{"formula": "Si5Ge6C", "sg": "Pm", "case": "at 6 gigapascals", "xc": "DFT (r2SCAN)", "volume [Å3/atom]": 19}
{"formula": "GaAl3P2Sb2", "sg": "Amm2", "xc": "PET-OMAD-S (machine-learned potential)", "volume [Å3/atom]": 24}
{"formula": "MoMnPt4Al2", "sg": "P4mm", "xc": "PET-OMat-S (machine-learned potential)", "volume [Å3/atom]": 15}
{"formula": "AgRbCs2F6", "sg": "Fm-3m", "xc": "MACE-MPA-0 (machine-learned potential)", "volume [Å3/atom]": 22}
{"formula": "MgHfNi4", "sg": "F-43m", "xc": "DFT (r2SCAN)", "volume [Å3/atom]": 13}
{"formula": "ordered SrHf0.5Ti0.5O3", "sg": "P4/mmm", "case": "at 2.5 gigapascals", "xc": "MACE-MPA-0 (machine-learned potential)", "volume [Å3/atom]": 13}
{"formula": "WHfN", "sg": "P4/nmm", "xc": "r²SCAN+rVV10", "volume [Å3/atom]": 13}
{"formula": "SnLiRbF6", "sg": "P312", "xc": "DFT (r2SCAN)", "volume [Å3/atom]": 17}
{"formula": "NbInO4", "sg": "C2/c", "xc": "SevenNet-0+D3(BJ) (machine-learned potential)", "volume [Å3/atom]": 12, "experiment": "NbInO4 (P2/c): volume = 11.96 Å³/atom (diffraction)"}
{"formula": "HfNi6Ge6", "sg": "P6/mmm", "case": "+0.75% biaxial strain in the (0001) plane", "xc": "r²SCAN+SOC", "volume [Å3/atom]": 13}
{"formula": "Ti2BiNaO6", "sg": "C2/m", "xc": "DFT (r2SCAN)", "volume [Å3/atom]": 15}
{"formula": "CdNa2SiS4", "sg": "I-42m", "xc": "DFT (PBEsol)", "volume [Å3/atom]": 24}
{"formula": "NiFe2Mn", "sg": "P4/mmm", "xc": "MEAM (force field)", "volume [Å3/atom]": 12}
{"formula": "FeCoSi", "sg": "Pnma", "case": "+1.2% biaxial strain in the (010) plane", "xc": "DFT (PBEsol)", "volume [Å3/atom]": 11}
{"formula": "Ni4PdTi", "sg": "F-43m", "case": "ε_[001] = +2.4%, uniaxial", "xc": "DFT (PBEsol)", "volume [Å3/atom]": 12}
{"formula": "Hf2ZrN", "sg": "P4/nmm", "xc": "DFT (r2SCAN)", "volume [Å3/atom]": 17}
{"formula": "gamma′-Co3Ti", "case": "(110) biaxial strain, ε = -3%", "xc": "MEAM (force field)", "volume [Å3/atom]": 11, "experiment": "unstrained Co3Ti (Pm-3m): volume = 11.38 Å³/atom (diffraction)"}
{"formula": "Sc2SiSe", "sg": "R-3m", "xc": "DFT (r2SCAN)", "volume [Å3/atom]": 21}
{"formula": "CuPdPtCo", "sg": "F-43m", "xc": "EAM (force field)", "volume [Å3/atom]": 13}
{"formula": "CO2", "sg": "Pbcn", "case": "at 2 gigapascals", "xc": "vdW-DF3-opt2", "volume [Å3/atom]": 12, "experiment": "CO2 (Pa-3) at ambient pressure: volume = 14.82 Å³/atom (150 K, diffraction)"}
{"formula": "Mg2GePbP4", "sg": "I-4", "xc": "DFT (r2SCAN)", "volume [Å3/atom]": 24}
{"formula": "MgNi7", "sg": "Fm-3m", "case": "(001) biaxial strain, ε = +0.5%", "xc": "PET-OMat-S (machine-learned potential)", "volume [Å3/atom]": 11}
{"formula": "GeC", "sg": "P3m1", "case": "at 20 gigapascals", "xc": "DFT (PBEsol)", "volume [Å3/atom]": 11}
{"formula": "VBr3", "sg": "C2/m", "xc": "r²SCAN+D3(BJ)", "volume [Å3/atom]": 27}
{"formula": "Cd3SnZnSe5", "sg": "R3m", "xc": "PET-OMat-S (machine-learned potential)", "volume [Å3/atom]": 24}
{"formula": "Mo2Cr4Ti", "sg": "R-3m", "xc": "SG4", "volume [Å3/atom]": 13}
{"formula": "MgHg2ZnTe4", "sg": "Pmm2", "case": "-2% uniaxial strain along [001]", "xc": "PET-OMat-S (machine-learned potential)", "volume [Å3/atom]": 34}
{"formula": "Al6AsP5", "sg": "Cm", "case": "+1% uniaxial strain along [001]", "xc": "DFT (PBEsol)", "volume [Å3/atom]": 21}
{"formula": "TiSb2O6F2", "sg": "P-3m1", "xc": "SevenNet-0+D3(BJ) (machine-learned potential)", "remark": "doubtful: it relaxed to a cell whose proportions differ from the given one's by over 8%", "volume [Å3/atom]": 15}
{"formula": "L12 Al3Pu", "case": "(001) biaxial strain, ε = +4.5%", "xc": "MACE-MPA-0 (machine-learned potential)", "volume [Å3/atom]": 21}
{"formula": "Mo3ZrS8", "sg": "Imm2", "xc": "r²SCAN+D3(BJ)", "volume [Å3/atom]": 19}
{"formula": "In3NAs2", "sg": "Imm2", "xc": "DFT (PBEsol)", "volume [Å3/atom]": 23}